Calculated properties

SiSn in R-3m by GGA-PBEsol -> near-Fermi-level density of states (DOS, window half-width ≈ 0.2 eV) 0.244 states/eV per atom
Cr1 Ir1 Te1 in No. 63, under +1.2% shear between [010] and [001] by r²SCAN+rVV10 -> near-Fermi-level density of states (DOS, window half-width ≈ 0.2 eV) 0.357 states/eV per atom
C2 N2 Ti1 V3 in No. 139, in the TiNb3C2N2 lattice by r²SCAN-L -> near-Fermi-level density of states (DOS, window half-width ≈ 0.2 eV) 0.860 states/eV per atom
TaP in Pnma by LDA -> near-Fermi-level density of states (DOS, window half-width ≈ 0.2 eV) 0.320 states/eV per atom
gamma′-Ni3Al in Pm-3m, +1.6% biaxial strain in the (001) plane, other dimensions held by HSE -> near-Fermi-level density of states (DOS, window half-width ≈ 0.2 eV) 0.235 states/eV per atom, spin polarization ratio near the Fermi energy 21.44 %, largest local magnetic moment (spin contribution) 0.542 Bohr magnetons, strain energy per atom 6.669 meV atom⁻¹, mean in-plane stress (negative in compression) 5.784 GPa [lab value: unstrained Ni3Al (cubic Cu3Au type (L1_2), Pm-3m): ordered moment = 0.075 μB (for Ni, magnetisation)]
InAg6Al in P-6m2 by LDA (VWN) -> near-Fermi-level density of states (DOS, window half-width ≈ 0.2 eV) 0.306 states/eV per atom
Ag2 Y1 Zn2 in No. 139, +2.4% biaxial (110) strain at constant perpendicular cell length by GGA-PBEsol -> near-Fermi-level density of states (DOS, window half-width ≈ 0.2 eV) 0.546 states/eV per atom, strain energy per atom 13.49 meV atom⁻¹, mean in-plane stress (negative in compression) 4.549 GPa
Cu1 La2 Ni2 in No. 71 by r²SCAN+rVV10 -> near-Fermi-level density of states (DOS, window half-width ≈ 0.2 eV) 0.762 states/eV per atom
Mo5 Nb1 Rh2 in No. 115, in the Ta5NbRh2 lattice by r²SCAN -> near-Fermi-level density of states (DOS, window half-width ≈ 0.2 eV) 1.264 states/eV per atom
Rh1 Sn1 in No. 194 by HSE -> near-Fermi-level density of states (DOS, window half-width ≈ 0.2 eV) 0.314 states/eV per atom, average vF 9.374 10⁵ m/s
Ga1 Ir1 Li2 in No. 216 by HISS -> near-Fermi-level density of states (DOS, window half-width ≈ 0.2 eV) 0.237 states/eV per atom, average vF 10.23 10⁵ m/s
B1 In2 Ir2 in No. 71, at a pressure of 1.5 GPa by WC -> near-Fermi-level density of states (DOS, window half-width ≈ 0.2 eV) 0.318 states/eV per atom
Al5Sn in Cmmm, on the lattice of Al5Ge by SG4 -> near-Fermi-level density of states (DOS, window half-width ≈ 0.2 eV) 0.401 states/eV per atom
Ir3 Mo1 Ru3 Ti1 in No. 99 by revTPSS -> near-Fermi-level density of states (DOS, window half-width ≈ 0.2 eV) 0.804 states/eV per atom
Co2 Fe1 N1 Pd1 in No. 123, under +3.38% shear between [110] and [001] by OFR2 -> near-Fermi-level density of states (DOS, window half-width ≈ 0.2 eV) 0.659 states/eV per atom, spin polarization ratio near the Fermi energy -59.87 %, largest local magnetic moment (spin contribution) 2.781 Bohr magnetons, strain energy per atom 3.147 meV atom⁻¹, τ 2.679 GPa
S2 Se2 Sn1 W1 in No. 164 by rVV10 -> near-Fermi-level density of states (DOS, window half-width ≈ 0.2 eV) 0.311 states/eV per atom, Hill shear modulus 23.33 GPa, Hill Young's modulus EH 58.94 GPa, elastic tensor component C11 118.0 GPa, elastic tensor component C12 32.95 GPa, elastic tensor component C13 19.50 GPa